First-principles data

| compound | symmetry | system | functional | remark | highest Γ-point phonon frequency [cm^-1] | observed |
|---|---|---|---|---|---|---|
| Z phase (CrNbN) | - | +2% uniaxial strain along [001] | MACE-MPA-0 (machine-learned potential) | without LO-TO splitting | 533 | - |
| C2HgN2S2 | P21/c | - | rVV10 | without LO-TO splitting | 2109 | C2HgN2S2 (C2/m): highest zone-centre phonon = 2112 cm⁻¹ (Raman spectroscopy) |
| InSc2Mg | #123 | - | SG4 | without LO-TO splitting | 268 | - |
| AlCu4Sc | #216 | - | DFT-PBEsol | without LO-TO splitting | 347 | - |